Simulation summary

We ran DFT-PBEsol on tetragonal In₅GaBi₆ (P4̄m2) (-0.75% (100) biaxial strain) and found that its cell volume per atom is 28 Å³/atom.

We ran DFT-PBE on rhombohedral HfSiO₄ (R3̄m) and found that its cell volume per atom is 23 Å³/atom. Measurements on HfSiO4 (I41/amd) find a volume of 10.73 Å³/atom (diffraction).

We ran DFT-PBE on monoclinic La₂Mn₁₃Fe₄B₂ (C2/m) and found that its cell volume per atom is 13 Å³/atom.

When monoclinic GeSi₃C₆ (Cm) (-1% (001) biaxial strain) is calculated with GFN1-xTB (tight binding) (remark: doubtful: it relaxed to a cell whose proportions differ from the given one's by over 8%), the cell volume per atom is 10 Å³/atom.

When hexagonal Mn₅Si₃ is calculated with PET-OMat-S (machine-learned potential), the cell volume per atom is 12 Å³/atom. In experiments on it, the volume is 12.38 Å³/atom (diffraction).

When hexagonal BN (-0.75% axial strain in the [11̄00] direction) is calculated with GFN1-xTB (tight binding), the cell volume per atom is 9 Å³/atom. Measurements on unstrained BN (P63/mmc) find a volume of 9.04 Å³/atom (diffraction).

When tetragonal Cr₂B is calculated with DFT (r2SCAN), the cell volume per atom is 9 Å³/atom. When it is measured, the volume is 9.67 Å³/atom (diffraction).

When orthorhombic MgCdZn₂O₄ (Amm2) is calculated with DFT-PBE, the cell volume per atom is 14 Å³/atom.

When tetragonal Al₅P₂As₂Sb (I4̄m2) is calculated with PET-OMAD-S (machine-learned potential), the cell volume per atom is 23 Å³/atom.

We ran PBE+D3(BJ) on hexagonal LuNbSe₄ (P6̄m2) (-0.5% (0001) biaxial strain) and found that its cell volume per atom is 23 Å³/atom.

We ran DFT-PBEsol on orthorhombic NbTaAl₆ (Cmmm) and found that its cell volume per atom is 16 Å³/atom.

We ran DFT-PBE on trigonal Zr₂HfO₆ (P3̄m1) and found that its cell volume per atom is 11 Å³/atom.

When Ga4Al2Sb2PN3 (Pm) is calculated with MACE-MPA-0 (machine-learned potential), the cell volume per atom is 19 Å³/atom.

When hexagonal KSrCO₃F (P6̄m2) is calculated with CHGNet 0.3.0 (machine-learned potential), the cell volume per atom is 17 Å³/atom. Experimentally, it has a volume of 16.07 Å³/atom (293 K, diffraction).

We ran DFT-PBEsol on trigonal Au₂CuIn₃Sn₆ (P3m1) (+0.8% (0001) biaxial strain) and found that its cell volume per atom is 25 Å³/atom.

When ilmenite CdTiO3 (R-3) is calculated with SevenNet-l3i5 (machine-learned potential), the cell volume per atom is 12 Å³/atom. As measured, CdTiO3 (R-3) has a volume of 11.85 Å³/atom (diffraction).

We ran GFN1-xTB (tight binding) on orthorhombic TiMo₃S₄Se₄ (Pmm2) (+1% (010) biaxial strain) (remark: doubtful: it relaxed to a cell whose proportions differ from the given one's by over 8%) and found that its cell volume per atom is 19 Å³/atom.

We ran PET-MAD-S 1.6 (machine-learned potential) on MnP-type NiSi (-2.4% (010) biaxial strain) and found that its cell volume per atom is 12 Å³/atom. Experiment gives unstrained NiSi (Pnma) a volume of 12.09 Å³/atom (diffraction).

We ran GFN1-xTB (tight binding) on monoclinic SiGe (Pm) (+2% (001) biaxial strain) and found that its cell volume per atom is 24 Å³/atom.

We ran PET-OMat-S (machine-learned potential) on rhombohedral Ga₂TeS (R3̄m) and found that its cell volume per atom is 22 Å³/atom.

We ran DFT-PBE on Ga5AlAs6 (P3m1) (-0.8% uniaxial strain along [1-100]) and found that its cell volume per atom is 24 Å³/atom.

When zinc-blende InP (F4̄3m) (-3% (001) biaxial strain) is calculated with CHGNet 0.3.0 (machine-learned potential), the cell volume per atom is 26 Å³/atom. In the lab, unstrained InP (F-43m) shows a volume of 25.41 Å³/atom (diffraction).

We ran SevenNet-0 (machine-learned potential) on trigonal YAlN₂ (P3m1) and found that its cell volume per atom is 15 Å³/atom.

We ran DFT-PBEsol on orthorhombic BaNiSTe (Pmm2) and found that its cell volume per atom is 25 Å³/atom.

When monoclinic Al₅In₃P₂As₂Sb₄ (Cm) is calculated with DFT-PBEsol, the cell volume per atom is 27 Å³/atom.

When Fe2Co3Pt3 (P4mm) is calculated with LAK, the cell volume per atom is 14 Å³/atom.

We ran PBE+D3(BJ) on trigonal Mo₂SSe₂Te (P3m1) (-0.75% (0001) biaxial strain) and found that its cell volume per atom is 20 Å³/atom.

When cubic CaZrO₃ (at a pressure of 3 GPa) is calculated with DFT (LDA), the cell volume per atom is 13 Å³/atom. Experimentally, CaZrO3 (Pm-3m) at ambient pressure has a volume of 12.99 Å³/atom (diffraction).

We ran SevenNet-0+D3(BJ) (machine-learned potential) on Ga3AlAs4 (P3m1) (+3.6% uniaxial strain along [0001]) and found that its cell volume per atom is 23 Å³/atom.

When hexagonal Mn₃Sn (P6₃/mmc) (spin-paired calculation) is calculated with DFT-PBE, the cell volume per atom is 14 Å³/atom.

We ran WC on orthorhombic ZrTi₂SnO₈ (Imm2) and found that its cell volume per atom is 12 Å³/atom.

We ran MACE-MPA-0+D3(BJ) (machine-learned potential) on tetragonal SnS₂ (I4̄2d) and found that its cell volume per atom is 26 Å³/atom.